First-principles data

HSE06@PBE predicts that ordered RuGe0.5Si0.5 (P21) (remark: doubtful: the step to a band edge, which was taken from another method's bands, may not hold here) has a calculated Eg (direct) of 0.348 eV. Experimentally, RuGe0.5Si0.5 (alloy, P213) has a band gap of 0.2 eV (electrical transport). GGA-PBEsol gives Al2O6ScY (P4/mmm) a second-order elastic constant C13 of 118.0 GPa, a second-order elastic constant C33 of 410.1 GPa and a second-order elastic constant C44 of 129.0 GPa. GGA-PBEsol gives CoCrFe2Ti4 (R3m) (remark: doubtful: it includes the strain energy of another functional's geometry) an E_f of -0.34 eV/atom. GGA-PBEsol predicts that Pb2S6SbSc (Fm-3m) has a mean atomic volume of 23.3 A^3/atom. HSE06@PBE predicts that O3SiZn (C2/m) (+1% axial strain in the [010] direction) has a calculated band gap Eg of 4.50 eV. GGA-PBEsol gives Ag2NiSn (Fm-3m) a ρ_calc of 10.01 g/cm^3, a mean nearest-neighbor separation of 2.767 Å, a lattice constant a of 6.390 Å and a mean distance between the silver site and the 8 closest atoms of 2.767 Å. GGA-PBE predicts that wurtzite SZn (+1% equibiaxial strain in (0001)) has a mean atomic volume of 20.5 A^3/atom. In experiments on unstrained SZn (P63mc), the volume is 19.81 Å³/atom (diffraction). GGA-PBE gives AlRu2Ta (P4/mmm) (+1.8% [100]/[001] shear strain) a calculated band gap Eg of 0.00 eV. LDA gives Ge2Si (I4/mmm) a mean atomic volume of 16.9 A^3/atom. LDA predicts that zinc blende GaSb (+1% equibiaxial strain in (001)) (remark: without LO-TO splitting) has a highest phonon wavenumber at q = 0 (without LO–TO splitting) of 227 1/cm. Experimentally, unstrained GaSb (zinc blende, F-43m) has a highest zone-centre phonon of 225.6 cm⁻¹ (Raman scattering). r²SCAN gives HfN4SiZr2 (Pmm2) a mean atomic volume of 11.0 A^3/atom. vdW-DF-cx gives O6TeW (P4mm) (remark: doubtful: it includes the strain energy of another functional's geometry) an E_f of -1.47 eV/atom. r2SCAN+SOC gives AlSb (F-43m) a calculated Eg (direct) of 1.798 eV. In the lab, it shows a smallest direct gap of 2.3 eV (300 K). PET-OMat-S (machine-learned potential) predicts that GaLi2Ni3 (R-3m) (-1% equibiaxial strain in (10-10)) has a mean atomic volume of 12.9 A^3/atom. GGA-PBEsol predicts that I3La5Si5 (C2/m) has a shortest bond length from Si to its first coordination sphere of 2.357 Å and a longest Si–neighbour distance in the first coordination sphere of 2.454 Å. GGA-PBEsol gives Sc2Ru2AsP (P-6) an E_f of -1.09 eV/atom.